r2SCAN run on In2O3 in Pbcn, +1.5% uniaxial strain along [010], other dimensions held (remark: without LO-TO splitting) finished: ω_max(Γ) = 607 cm^-1; vs observed: unstrained In2O3 (cubic bixbyite, Ia-3): highest zone-centre phonon 628 cm⁻¹ (powder, 300 K, Raman scattering)
HSE06 run on Al₄Ga₂PNAs₄ in Cm (remark: without LO-TO splitting) finished: ω_max(Γ) = 620 cm^-1
HSE06+D3(BJ) run on CuSe in Pmmn, on the lattice of CuTe (remark: without LO-TO splitting) finished: ω_max(Γ) = 219 cm^-1; vs observed: unstrained CuSe (hexagonal CuSe, P63/mmc): highest zone-centre phonon 262 cm⁻¹ (powder, micro-Raman spectroscopy)
optPBE-vdW run on AlMn in Pm3̄m, +1.6% isotropic strain within the (110) plane (remark: without LO-TO splitting) finished: ω_max(Γ) = 337 cm^-1
HSE06 run on Be3ZnSeTe3 in Pm, +2% biaxial strain in the (100) plane, other dimensions held (remark: without LO-TO splitting) finished: ω_max(Γ) = 507 cm^-1
PET-OMat-S (machine-learned potential) run on MoNi in P4/nmm (remark: without LO-TO splitting) finished: ω_max(Γ) = 227 cm^-1
PBEsol run on AlCoIrZr in F4̄3m (remark: without LO-TO splitting) finished: ω_max(Γ) = 287 cm^-1
PET-MAD-S 1.6 (machine-learned potential) run on hexagonal close-packed Ru, +2% [11̄00] uniaxial strain (remark: without LO-TO splitting) finished: ω_max(Γ) = 228 cm^-1
LDA run on AlPt₃ in Pm3̄m, ε_biax = +1.6% in the (110) plane, all other strains zero (remark: without LO-TO splitting) finished: ω_max(Γ) = 220 cm^-1
rev-vdW-DF2 run on NbS in P6̄m2, ε_biax = +2% in the (101̄0) plane, all other strains zero (remark: without LO-TO splitting) finished: ω_max(Γ) = 330 cm^-1
SevenNet-l3i5 (machine-learned potential) run on Hf3TaC in Pm-3m (remark: without LO-TO splitting) finished: ω_max(Γ) = 428 cm^-1
PET-MAD-S 1.6 (machine-learned potential) run on NbYSe₄ in C2/c, -2% isotropic strain within the (010) plane (remark: without LO-TO splitting) finished: ω_max(Γ) = 300 cm^-1
SevenNet-l3i5 (machine-learned potential) run on In2Ga2PSb3 in Cm, at 1.5 GPa (remark: without LO-TO splitting) finished: ω_max(Γ) = 334 cm^-1
MACE-MPA-0 (machine-learned potential) run on In₄CdP₄Se in R3m (remark: without LO-TO splitting) finished: ω_max(Γ) = 320 cm^-1
PBEsol run on Ga₃Ag₂Ta in P4mm (remark: without LO-TO splitting) finished: ω_max(Γ) = 203 cm^-1
vdW-DF2 run on Al₃Cu₂Ta in P4/mmm (remark: without LO-TO splitting) finished: ω_max(Γ) = 282 cm^-1
PET-OMat-S (machine-learned potential) run on Ga₄HgAs₄Te in R3m (remark: without LO-TO splitting) finished: ω_max(Γ) = 251 cm^-1
r2SCAN run on Cu₂Ag₂LaMg in P3̄m1 (remark: without LO-TO splitting) finished: ω_max(Γ) = 218 cm^-1
HISS run on WRu3Al2 in P4/mmm, -1% biaxial strain in the (100) plane (remark: without LO-TO splitting) finished: ω_max(Γ) = 421 cm^-1
GAM run on chalcopyrite CdGeAs2 in I-42d, +1.5% uniaxial strain along [110] (remark: without LO-TO splitting) finished: ω_max(Γ) = 234 cm^-1; vs observed: CdGeAs2 (I-42d): highest zone-centre phonon 274 cm⁻¹ (at room temperature, by Raman scattering, on a slice of an ingot)
PBEsol run on Al₂GaN₃ in Imm2, +1% isotropic strain within the (001) plane (remark: without LO-TO splitting) finished: ω_max(Γ) = 707 cm^-1
HSEsol run on CuAuIn4 in P4/mmm (remark: without LO-TO splitting) finished: ω_max(Γ) = 170 cm^-1
r2SCAN run on ZrAg₃NaSe₄ in P4̄3m (remark: without LO-TO splitting) finished: ω_max(Γ) = 269 cm^-1
PBEsol run on VTiGe in Pmmn (remark: without LO-TO splitting) finished: ω_max(Γ) = 326 cm^-1
r2SCAN run on thortveitite-type Lu₂Si₂O₇ (remark: without LO-TO splitting) finished: ω_max(Γ) = 1107 cm^-1
HSE06+D3(BJ) run on HfCl₃Br in Pmn2₁ (remark: without LO-TO splitting) finished: ω_max(Γ) = 395 cm^-1
rev-vdW-DF2 run on 2H-WS2 in P63/mmc, +2.25% shear strain between [11-20] and [0001] (remark: without LO-TO splitting) finished: ω_max(Γ) = 432 cm^-1; vs observed: WS2 (P63/mmc): highest zone-centre phonon 438 cm⁻¹ (at 300 K, by infrared reflectance, on a pressed pellet)
HSE06 run on NiYB₂ in Amm2 (remark: without LO-TO splitting) finished: ω_max(Γ) = 1038 cm^-1
PBEsol run on rhombohedral KNbO3 in R3m, -1% biaxial strain in the (0001) plane (remark: without LO-TO splitting) finished: ω_max(Γ) = 580 cm^-1; vs observed: unstrained KNbO3 (R3m): highest zone-centre phonon 600 cm⁻¹ (A1(TO) frequency)
PBEsol run on TiScNO₂ in I2₁2₁2₁ (remark: without LO-TO splitting) finished: ω_max(Γ) = 864 cm^-1
PBEsol run on Al₃Ga₂InSb₆ in P3m1, 3 GPa (remark: without LO-TO splitting) finished: ω_max(Γ) = 341 cm^-1
PET-MAD-S 1.6 (machine-learned potential) run on KMgBi in P4/nmm, at 8 GPa (remark: without LO-TO splitting) finished: ω_max(Γ) = 302 cm^-1